Calculated properties

Crystal	Symmetry	Case	measured	Functional	Remark	Result
HfZrGa2	C2	-1.5% biaxial strain in the (100) plane	-	DFT (r2SCAN)	-	average DOS within approximately ±0.4 eV of the Fermi level 0.530 states/eV per atom; energy difference ΔE with respect to the unstrained lattice 7.909 meV per atom; direction-averaged in-plane stress σip (positive for tension) -4.329 GPa
Co4Al3Si	R3, no. 146	-	-	PET-OMat-S (machine-learned potential)	-	frequency of the lowest Γ-point optical mode (negative values denote imaginary frequencies) 156.2 cm^-1
AgNbWO6	P-421m	-	-	MN15-L	doubtful: the result may owe much to the strain of another method's geometry	calculated minimum direct energy gap 2.946 eV
iron(II) sulfide	P-6m2, no. 187	pressurized to 6 GPa	FeS (P-62c) at ambient pressure: ordered moment = 3.21 μB (for Fe)	PBEsol+SOC	not the ground state	average DOS within approximately ±0.2 eV of the Fermi level 0.987 states/eV per atom; largest local magnetic moment (spin contribution) 1.867 μ_B; maximum absolute local orbital moment 0.039 μ_B
RbCrS2O8	P-3, no. 147	fixed KCrS2O8 cell	-	DD-r²SCANH	-	largest local magnetic moment (spin contribution) 2.880 μ_B
Pb2IrBiO6	R-3	-	-	hybrid DFT (HSE06)	doubtful: a missing or small moment may come from starting with too little spin, or none	average DOS within approximately ±0.2 eV of the Fermi level 0.362 states/eV per atom
Zn2In2GaGe	P-1	P-1 order with 67% unlike pairs	-	SOGGA	-	average DOS within approximately ±0.4 eV of the Fermi level 0.361 states/eV per atom
Ca2GeAs2	Cmc2_1, no. 36	-	-	hybrid DFT (HSE06)	-	V/N 24.5 Å^3/atom
cotunnite (PbCl2)	Pnma	+1.5% shear strain between [010] and [100]	-	GLLB-SC	-	harmonic mean of the directional hole effective masses 1.981 m_0
CaHOBr	P63mc	-	-	MACE-MPA-0 (machine-learned potential)	-	ΔEf -2.17 eV atom⁻¹
MgCdS2	P-4m2, no. 115	-	-	GLLB-SC	-	harmonic mean of the directional hole effective masses 0.687 m_0
Au5Ni2	I4/mmm, no. 139	pressurized to 2 GPa	-	DFT (r2SCAN)	-	average DOS within approximately ±0.2 eV of the Fermi level 0.518 states/eV per atom; spin polarisation of the electronic states near the Fermi level -47.51 %; largest local magnetic moment (spin contribution) 0.596 μ_B